Relaxed structures from a DFT study of GaP (F-43m) with S on 3.12% of the P sites (7.7×10²⁰ cm⁻³); periodic array of neutral dopants, at the undoped r2SCAN lattice

They can include metastable forms, forms that only their symmetry keeps from distorting, and reference structures, such as a clean host or a free molecule. Many lattices were held, and may come from another functional.

A doped cell (32 Ga, 31 P and 1 S atoms), relaxed in r2SCAN on the undoped crystal's lattice:
64
Lattice="10.904 0 0 0 10.904 0 0 0 10.904" pbc="T T T"
P 6.815 1.362 1.347
P 1.364 6.812 1.347
P 1.364 1.362 1.375
P 4.09 4.086 1.36
P 9.541 4.088 1.361
P 6.814 6.812 1.374
P 4.089 9.539 1.361
S 9.542 9.541 1.362
Ga 0.001 2.735 2.725
Ga 5.451 2.724 2.727
Ga 2.728 5.448 2.726
Ga 8.177 5.44 2.725
Ga 5.442 8.175 2.724
Ga 2.736 10.902 2.725
Ga 8.126 0.051 2.777
Ga 0.051 8.124 2.776
P 4.091 1.361 4.086
P 9.556 1.362 4.088
P 1.365 4.088 4.088
P 6.815 4.084 4.087
P 4.087 6.812 4.086
P 9.527 6.811 4.088
P 6.815 9.525 4.088
P 1.363 9.552 4.087
Ga 5.45 0 5.45
Ga 5.451 5.448 5.449
Ga 0.001 -0.001 5.461
Ga 2.729 2.724 5.45
Ga 8.174 2.724 5.451
Ga 0.004 5.448 5.451
Ga 2.726 8.172 5.45
Ga 8.178 8.175 5.461
P 1.365 1.362 6.814
P 6.814 1.36 6.811
P 4.09 4.087 6.812
P 9.541 4.086 6.813
P 1.364 6.811 6.811
P 6.814 6.811 6.813
P 4.09 9.537 6.812
P 9.541 9.539 6.814
Ga 2.728 0 8.173
Ga 0.004 2.724 8.175
Ga 5.451 2.723 8.174
Ga 2.728 5.448 8.174
Ga 8.174 5.449 8.175
Ga 0.001 8.175 8.166
Ga 5.452 8.171 8.175
Ga 8.177 10.902 8.166
P 4.087 1.361 9.537
P 9.527 1.361 9.538
P 1.363 4.085 9.538
P 6.814 4.087 9.538
P 4.09 6.812 9.538
P 9.553 6.812 9.538
P 1.365 9.525 9.538
P 6.814 9.551 9.538
Ga 0.052 0.051 10.85
Ga 2.727 2.725 10.898
Ga 8.178 2.735 10.901
Ga 0.001 5.44 10.901
Ga 5.451 5.449 10.897
Ga 8.13 8.127 10.854
Ga 2.736 8.175 10.901
Ga 5.442 10.902 10.901
